Computed values

LDA gives an atomically thin sheet of S3 Se1 V2 a density of states N(E) averaged over approximately E_F ± 0.2 eV of 0.784 states/eV per atom and a highest spin magnetic moment among all atomic sites of 0.000 μB.
LDA predicts that Ag1 Cl4 In1 (C2/m) (-1.5% (100) biaxial strain) (remark: without LO-TO splitting) has a highest Γ-point phonon frequency of 296 cm⁻¹.
PBEsol predicts that ScAl2F9 (P4/mmm) has an E_form of -3.69 eV atom⁻¹.
PBE gives Cr1 F6 Sn1 (R-3) (cell parameters taken from CuSnF6) a density of states N(E) averaged over approximately E_F ± 0.2 eV of 0.391 states/eV per atom, a spin polarization ratio near the Fermi energy of 4.50 % and a highest spin magnetic moment among all atomic sites of 2.957 μB.
As measured, C1 O2 (alpha-C1 O2 (cubic), Pa-3) has a highest zone-centre phonon of 2344 cm⁻¹ (film, 65 K, infrared transmission spectroscopy). PBEsol predicts that C1 O2 (Fd-3m) (remark: without LO-TO splitting) has a highest Γ-point phonon frequency of 1377 cm⁻¹.
PBE predicts that Ba1 Ca1 O6 Ti2 (Amm2) (remark: without LO-TO splitting) has a highest Γ-point phonon frequency of 725 cm⁻¹.
AM05 gives Ni2 Sb1 V1 (Fm-3m) a magnetization M of 0.39 Bohr magnetons per atom.
r2SCAN+SOC predicts that Ta1 W6 (C2/m) (-3.6% (001) biaxial strain) (remark: doubtful: the k-mesh, or the interpolation on it, may be too coarse) has a density of states N(E) averaged over approximately E_F ± 0.2 eV of 0.355 states/eV per atom.
PBEsol predicts that Fe5Ni2Pt (Pm) (at 6 GPa) has a lattice constant a of 4.416 Å, a cell length b of 4.135 Å, a length of lattice vector c of 4.957 Å, a theoretical density of 10.86 g/cm^3, a mean nearest-neighbour (NN) spacing of 2.416 Å and an average Fe-site bond length (12 nearest neighbors) of 2.522 Å.
r2SCAN predicts that an atomically thin sheet of Sn1 Te4 Zr1 (uniaxial strain ε_xx = +2.4%, x ∥ shortest lattice vector) has an electron work function of 5.37 eV.
When Se1 Tl1 (I4/mcm) is measured, the volume is 28.02 Å³/atom (diffraction). LDA gives Se1 Tl1 (I4/mcm) an average volume per atom of 26.3 Å³/atom.
MACE-MPA-0 (machine-learned potential) predicts that CoNi2Cu2 (R3m) (-1.5% biaxial strain in the (0001) plane) has an energy relative to the unstrained structure of 6.288 meV/atom and an average in-plane stress (σ_xx + σ_yy)/2 (tensile > 0) of -6.202 GPa.
HSE06@PBE gives Mo3 Se6 Te2 W1 (P3m1) a theoretical E_g of 1.15 eV.
LDA gives CsPbCl3 (R3m) a theoretical E_g of 1.76 eV.
PET-MAD-S 1.6 (machine-learned potential) predicts that TlGeI3 (Cmcm) has a lowest zone-center optical phonon frequency (negative if imaginary) of -44.97 cm⁻¹.
PBE gives Ge1 Si1 (Imm2) a G_H of 55.47 GPa, an E_VRH of 133.1 GPa, a Poisson's ratio (Voigt–Reuss–Hill average) of 0.200, a Vickers hardness H_V from an empirical formula of 8.376 GPa and a longitudinal sound velocity v_l (polycrystalline) of 6.234 km s⁻¹.
LDA predicts that Ga1 In1 N4 Sc2 (Pmm2) (+1% (001) biaxial strain, out-of-plane dimension fixed) has a theoretical smallest valence-to-conduction band gap at the same k-point of 1.589 eV.
Tersoff (force field) gives hexagonal-diamond Ge (-3% (0001) biaxial strain) a lowest zone-center optical phonon frequency (negative if imaginary) of 117.6 cm⁻¹.
PBEsol gives HfZrGe2O8 (C2/m) an average volume per atom of 11.3 Å³/atom.
SCAN predicts that C2 Nb1 Ta1 (R-3m) has a density of states N(E) averaged over approximately E_F ± 0.2 eV of 0.337 states/eV per atom and an average v_F of 7.725 10⁵ m/s.
LDA predicts that an atomically thin sheet of Bi2 S3 (uniaxial strain ε_xx = +1.5%, x ∥ shortest lattice vector) has an EA of 5.57 eV.
rev-vdW-DF2 gives Mo2 Nb1 S8 W1 (Pmm2) (uniaxial strain ∥ [010]: -1%) an average volume per atom of 18.0 Å³/atom.
PET-OMat-S (machine-learned potential) gives ilmenite-type ZnSnO3 (R-3) an average volume per atom of 11.9 Å³/atom.
PBEsol predicts that LiLaSn2O6 (P4/mmm) (remark: doubtful) has a hole effective mass m_h* harmonically averaged over directions of 2.012 mₑ.